Computed values

DFT (r2SCAN) predicts that Cd2SnS3 (space group Immm) has a formation energy of -0.62 eV/atom. SevenNet-0 (machine-learned potential) gives orthorhombic TiRuAs₂O₈ (space group Amm2, #38) a formation energy of -1.36 eV/atom. vdW-DF3-opt1 gives cubic germanium diselenide (space group Pa3̄, #205) a formation energy of -0.10 eV/atom. In experiments on GeSe2 (P21/c), the formation enthalpy is -102 kJ/mol (by combustion calorimetry in fluorine). DFT-PBEsol predicts that PbHg2SSe2 (space group P3m1) has a formation energy of -0.24 eV/atom. DFT (LDA) predicts that trigonal Pb₄Si₇C (space group P3m1, #156) (remark: doubtful: it includes the strain energy of another functional's geometry) has a formation energy of 0.68 eV/atom. DFT (r2SCAN) predicts that orthorhombic La₄SbTe₃ (space group Cmmm, #65) has a formation energy of -1.79 eV/atom. DFT (LDA) predicts that monoclinic Zn₂Pb₂GeO₈ (space group C2/m, #12) (remark: doubtful: it includes the strain energy of another functional's geometry) has a formation energy of -1.39 eV/atom. DFT (r2SCAN) gives monoclinic TaNb₃N₄ (space group Cm, #8) (remark: doubtful) a formation energy of -1.34 eV/atom. hybrid DFT (HSE06) predicts that trigonal KIrS₂ (space group P3̄m1, #164) has a formation energy of -0.88 eV/atom. DFT-PBEsol predicts that tetragonal copper(II) hexafluorotitanate (space group I4/m, #87) has a formation energy of -2.67 eV/atom. OFR2 gives Cu3AsS4 (space group Pc) (remark: doubtful: it includes the strain energy of another functional's geometry) a formation energy of -0.23 eV/atom. In the lab, Cu3AsS4 (Pmn21) shows a formation enthalpy of -172.2 kJ/mol (powder, 298 K, EMF). DFT-PBEsol predicts that trigonal CoIrNiSi₆ (space group P3m1, #156) has a formation energy of -0.53 eV/atom. DFT (r2SCAN) gives monoclinic Cu₂In (space group C2/m, #12) a formation energy of 0.05 eV/atom. Experimentally, Cu2In (η, P63/mmc) has a formation enthalpy of -24 kJ/mol. OFR2 predicts that cubic Rh₃Ga (space group Fm3̄m, #225) has a formation energy of -0.13 eV/atom. DFT-PBEsol gives orthorhombic Ag₆Cu₂Zn (space group Fmmm, #69) a formation energy of 0.02 eV/atom. hybrid DFT (HSE06) gives tetragonal AgCuZnSiSe₄ (space group I4̄, #82) a formation energy of -0.51 eV/atom. DFT (LDA) predicts that BeCd2Se2Te (space group P3m1) (remark: doubtful: it includes the strain energy of another functional's geometry) has a formation energy of -0.48 eV/atom. DFT-PBEsol predicts that RhSn2 (space group Fm-3m) has a formation energy of -0.44 eV/atom. PET-OMat-S (machine-learned potential) predicts that orthorhombic CoRu₂Al₂ (space group Imm2, #44) has a formation energy of -0.21 eV/atom. DFT (r2SCAN) predicts that triclinic Zn₂HgS₃ (space group P1, #1) has a formation energy of -0.58 eV/atom. PET-OMat-S (machine-learned potential) predicts that rhombohedral TaNb₅P₆ (space group R3, #146) has a formation energy of -0.13 eV/atom. DFT-PBEsol gives tetragonal HfRhPdZn (space group I4̄m2, #119) a formation energy of -0.76 eV/atom. hybrid DFT (HSE06) predicts that trigonal MoSn₂S₂Se₄ (space group P3m1, #156) (remark: doubtful: it includes the strain energy of another functional's geometry) has a formation energy of -0.32 eV/atom. DFT (r2SCAN) predicts that Mo3AlC2 (space group P63/mmc) has a formation energy of -0.08 eV/atom. PET-MAD-S 1.6 (machine-learned potential) predicts that tetragonal Rh₄AuMg₃ (space group I4₁/amd, #141) has a formation energy of -0.33 eV/atom. OFR2 predicts that Mg3Hg4Se7 (space group R3m) (R3m order with 14% unlike pairs) (remark: doubtful: it includes the strain energy of another functional's geometry) has a formation energy of -0.68 eV/atom. r2SCAN+rVV10 gives tetragonal Sr₄Sn₃O₁₀ (space group I4/mmm, #139) (remark: doubtful: it includes the strain energy of another functional's geometry) a formation energy of -2.64 eV/atom. DFT-PBEsol gives trigonal RuCo₆Ag₃ (space group P3m1, #156) a formation energy of 0.25 eV/atom. DFT-PBEsol predicts that orthorhombic Ti₃In (space group Cmcm, #63) has a formation energy of -0.17 eV/atom. rev-vdW-DF2 gives monoclinic TiV₃SSe₇ (space group Pm, #6) a formation energy of -0.82 eV/atom. TPSS gives cubic AgAl (space group Pm3̄m, #221) a formation energy of 0.03 eV/atom. DFT (r2SCAN) gives Y2ZrC3 (space group P-3m1) a formation energy of -0.46 eV/atom.